Simulation summary

Task: estimate the PET-MAD-S 1.6 (machine-learned potential) result for the (10-10) surface of NiAs-type MoN (P63/mmc) (7.5 Å film).
Answer: γ_surf 1.58 J/m^2

Task: estimate the HSE06 hybrid DFT result for the neutral aluminum vacancy in cubic AlAs (32-atom cell) (remark: doubtful: the moment doesn't fit the electron count, so bands are partly filled on this k-mesh).
Answer: theoretical largest gap near EF 1.570 eV, theoretical electronic gap between occupied and empty levels 0.000 eV, net spin magnetisation per cell 0.750 μB and maximum atom-resolved spin moment 0.083 μB
When undoped AlAs (cubic, F-43m) is measured, the band gap is 2.16 eV (indirect).

Task: estimate the DFT (PBE) result for the (11-20) face of WMo2CrN4 (tungsten molybdenum chromium nitride) (No. 164) (4.2 Å film) (remark: doubtful).
Answer: density of states within about 0.2 eV of the Fermi energy 0.690 states/eV per atom

Task: estimate the DFT-LDA result for the (1 0 0) face of HfTiO4 (hafnium titanium oxide) (No. 12) (15.1 Å film) (remark: doubtful: it includes the strain energy of another functional's geometry).
Answer: γ_surf 1.32 J/m^2

Task: estimate the DFT (PBE) result for a neutral S-on-Li antisite in LiTi2S4 (Fd-3m) (28-atom cell) (remark: doubtful).
Answer: density of states within about 0.4 eV of the Fermi energy 0.468 states/eV per atom

Task: estimate the DFT (PBE) result for the neutral yttrium vacancy in A-type Y2O3 (No. 164) (under +1% of biaxial strain in the (0001) plane, 30-atom cell).
Answer: average outward movement of the atoms coordinating the defect site 0.206 Å and largest displacement magnitude among host-lattice atoms 0.330 Å

Task: estimate the PET-OMat-S (machine-learned potential) result for the (0 0 1) face of MgTe (magnesium telluride) (No. 225) (11.9 Å film).
Answer: γ_surf 0.22 J/m^2

Task: estimate the DFT (PBE) result for W2MoCrN4 (tungsten molybdenum chromium nitride) (No. 156) (remark: doubtful).
Answer: cell parameter a 2.843 Å and cell length c 11.18 Å

Q: What does r2SCAN+D3(BJ) give for a freestanding sheet of Hf2ZrS2Se4 (No. 8) (2 layers)?
A: The theoretical Eg^dir is 1.649 eV.

Q: What does DFT-LDA give for the (1 1 0) face of potarite (PdHg) (8.5 Å film)?
A: The theoretical energy gap is 0.00 eV.

Q: What does TPSS give for rock salt LiCl (remark: doubtful: it includes the strain energy of another functional's geometry)?
A: The E_form is -1.87 eV/atom.
Experiment gives it a formation enthalpy of -408.3 kJ/mol (at 298 K).

Task: estimate the DFT-LDA result for the (10-10) face of intermetallic WAl5 (No. 182) (8.4 Å film).
Answer: γ_surf 2.26 J/m^2